Computed values

With DFT-HSE06, we obtain for BSi2P (space group I-42d) (uniaxially strained by +2.4% along [100]) a calculated bandgap energy of 0.91 eV.
With DFT-HSE06, we obtain for Lu3Ag2Al (space group P-3m1) a calculated bandgap energy of 0.00 eV.
With DFT-HSE06, we obtain for Tl4InBr3I2 (space group C2/m) a calculated bandgap energy of 2.37 eV.
With PBE0, we obtain for Sr2ZnO3 (space group Pnma) (+2% biaxial strain in the (100) plane, other dimensions held) a calculated bandgap energy of 4.78 eV.
Experiment gives CdZn5Se6 (alloy, F-43m) a band gap of 2.43 eV (295 K, free-exciton photoluminescence). With DD-PBE0, we obtain for CdZn5Se6 (space group P3m1) a calculated bandgap energy of 1.99 eV.
With r2SCAN-L, we obtain for CdMg5S5Se (space group P3m1) a calculated bandgap energy of 2.57 eV.
Calculations on ordered Cd0.5Hg0.5S (space group R3m) with DFT-HSE06 yield a calculated bandgap energy of 1.10 eV.
Calculations on ordered BeSe0.5Te0.5 (space group I-42d) (biaxially strained by +2.25% in the (100) plane) with DFT-HSE06 yield a calculated bandgap energy of 2.79 eV.
With WC, we obtain for Ti2BTe (space group R-3m) (fixed Hf2BTe cell) a calculated bandgap energy of 0.00 eV.
In experiments on MgSiN2 (Pna21), the band gap is 5.6 eV (X-ray emission and absorption). Calculations on MgSiN2 (space group Cm) with r2SCAN0 yield a calculated bandgap energy of 4.86 eV.
With DFT-HSE06, we obtain for FrK4Br5 (space group Immm) (uniaxially strained by +1.2% along [010]) a calculated bandgap energy of 5.23 eV.
With GW (G0W0@r2SCAN), we obtain for NaAg2BiBr6 (space group R3) a calculated bandgap energy of 3.88 eV.